Cs5AgTi6Se27 (P31c): theory against experiment

### Volume
| source | value | notes |
|---|---|---|
| r²SCAN+rVV10 | 28.58 Å³/atom | calculated |
| measured | 28.50 Å³/atom | 153 K, diffraction |